With PBEsol, we obtain for Na2Ta2Se3S (P3m1) (remark: without LO-TO splitting) a highest Γ-point phonon frequency of 368 1/cm. With TPSS, we obtain for AgPS (Pnma) (+1.5% shear, axes [010] and [100]) a theoretical direct band gap of 0.320 eV. Calculations on AuCuBrI (P3m1) with QSGW yield a theoretical band gap Eg of 1.86 eV. With WC, we obtain for KTlRuF6 (F-43m) (remark: doubtful: it includes the strain energy of another functional's geometry) a heat of formation of -2.03 eV atom⁻¹. With r2SCAN, we obtain for InGa3P3Sb (P3m1) an average volume per atom of 23.7 Å3/atom. With GW (G0W0@HSE06), we obtain for CuNCO (P21/m) (-0.75% (001) biaxial strain) a theoretical direct band gap of 5.103 eV. Calculations on In5Al3N4Sb4 (R3m) with HSE03 yield an average volume per atom of 20.8 Å3/atom. Calculations on Pb2UP2O10 (C2/m) with HISS (remark: doubtful: it relaxed to a cell whose proportions differ from the given one's by over 8%) yield a theoretical band gap Eg of 5.69 eV. Calculations on Ba2Bi2O7 (C2/m) with r2SCAN (remark: doubtful) yield a mh* (harmonic average over directions) of 2.387 m₀. Calculations on Ca2AgBiSe4 (P2/m) with HSE06 yield a theoretical direct band gap of 1.580 eV. Calculations on Pb2BeSSe2 (I4mm) with PBEsol yield a N(E) within ~0.2 eV of EF of 0.113 states/eV per atom. With r2SCAN, we obtain for GeSi7 (Cm) (-1.6% (010) biaxial strain) a theoretical direct band gap of 1.087 eV. With PBEsol, we obtain for RbScGaF7 (Imma) an absorption edge at α = 10 μm⁻¹ of 6.146 eV, an optical reflectivity at a wavelength of 589 nm of 5.372 %, a refractive index at 589 nm of 1.603, an absorption index k at 589 nm of 0.000, a refractive index at 193 nm of 1.955 and an absorption index k at 193 nm of 0.161. Calculations on TiAg (P4/mmm) with PBEsol yield an elastic Debye temperature θD of 298.4 K. Calculations on CdHgZn2S4 (Fmm2) with PET-OMat-S (machine-learned potential) yield an average volume per atom of 23.2 Å3/atom. Calculations on Zr3InN (Pm-3m) (uniaxial [001] strain of -3%) with PET-OMat-S (machine-learned potential) yield an E_strain of 4.165 meV atom⁻¹ and a σ (uniaxial, tension positive) of -2.774 GPa. With r2SCAN, we obtain for MgY2Zn2Cd2 (P-1) (P-1 site ordering, fraction of unlike pairs = 29%) a N(E) within ~0.4 eV of EF of 0.566 states/eV per atom and an energy relative to the ordered C2/m structure of 18.07 meV atom⁻¹. With HISS, we obtain for CaPt2Au4 (I4/mmm) a theoretical band gap Eg of 0.00 eV. With WC, we obtain for Sc4Te3Se (Cmmm) (Imma site ordering, fraction of unlike pairs = 42%) (remark: doubtful: it includes the strain energy of another functional's geometry) an energy relative to the ordered Cmmm structure of 0.009 meV atom⁻¹. With r2SCAN, we obtain for NbMoTi2O8 (C222) ((001) biaxial strain, ε∥ = -4.5%, ε⊥ = 0) a mean distance to the closest neighbouring atom of 1.915 angstrom, a minimum first-shell coordination distance d_min of Nb of 1.906 angstrom and a largest Nb–ligand distance in the first coordination shell of 2.012 angstrom. With SCAN, we obtain for Ir2GaB2 (I4/mmm) (remark: doubtful: it includes the strain energy of another functional's geometry) a heat of formation of -0.30 eV atom⁻¹. With EAM (force field), we obtain for Fe5Pt4Co (P4/mmm) a B0 of 193 GPa. With rVV10, we obtain for C13H12N2O2 (P-1) (at 3 GPa) an average volume per atom of 7.9 Å3/atom. Experimentally, C13H12N2O2 (P-1) at ambient pressure has a volume of 10.06 Å³/atom (298 K, diffraction). With MS-B86bl, we obtain for Pd7PbP2 (I4/mmm) (+1.2% biaxial strain in the (001) plane) (remark: doubtful) a N(E) within ~0.2 eV of EF of 0.443 states/eV per atom. With PBEsol, we obtain for BaNb2O6 (Pmma) (-1.6% (010) biaxial strain) a theoretical direct band gap of 2.380 eV. Experimentally, unstrained BaNb2O6 (C2221) has a band gap of 3.77 eV (powder, diffuse reflectance). With r2SCAN, we obtain for Lu4FeMg3 (P4/mmm) (on the lattice of Lu4FeZn3) a N(E) within ~0.2 eV of EF of 0.735 states/eV per atom, a G_VRH of 40.30 GPa, a Young's modulus E in the Hill approximation of 105.9 GPa, a C11 of 133.3 GPa, a C12 of 72.45 GPa and a C13 of 83.50 GPa. Calculations on RhO2 (R-3m) with r2SCAN+D3(BJ) yield an average volume per atom of 11.4 Å3/atom. With vdW-DF2, we obtain for Ca2HfTiO6 (I4/m) (+2.4% uniaxial strain along [100], other dimensions held) a theoretical band gap Eg of 2.70 eV. Calculations on Sr2Ca2Sb2Se (I4/mmm) with PBEsol yield an electron effective mass m* of 0.26 m₀. With r2SCAN+SOC, we obtain for Nb2CrB6 (P6/mmm) a magnetization M of 0.23 μ_B/atom. With rVV10, we obtain for C28H10F8S4 (P21/c) an average volume per atom of 11.3 Å3/atom. As measured, it has a volume of 11.56 Å³/atom (153 K, diffraction). With PET-OMAD-S (machine-learned potential), we obtain for Ag2Te (Cmcm) a B0 of 27 GPa. When Ag2Te (monoclinic beta-Ag2Te, P21/c) is measured, the bulk modulus is 66.48 GPa (powder, 300 K, high-pressure XRD).